| Compound | Symmetry | experiment | Functional | Result |
|---|---|---|---|---|
| AgAlSeS | #24 | - | r2SCAN+rVV10, harmonic | lowest optical phonon at Γ (negative if imaginary) by r2SCAN 10 cm⁻¹; highest phonon at Γ without the LO shift by r2SCAN 437 cm⁻¹; lowest phonon among the waves that double the cell (negative if imaginary) by r2SCAN 24 cm⁻¹; top of the phonon spectrum by r2SCAN 475 cm⁻¹ |
| K$_2$ThMo$_3$O$_{12}$ | #15 | volume = 15.33 Å³/atom (diffraction) | r2SCAN | volume 15.4 Å³/atom |
| MgSiSbP | #24 | - | DD-RSH-CAM with spin-orbit coupling | theoretical band gap 1.24 eV |
| Ti$_5$Ga$_3$O | #193 | - | r2SCAN | theoretical band gap 0.00 eV |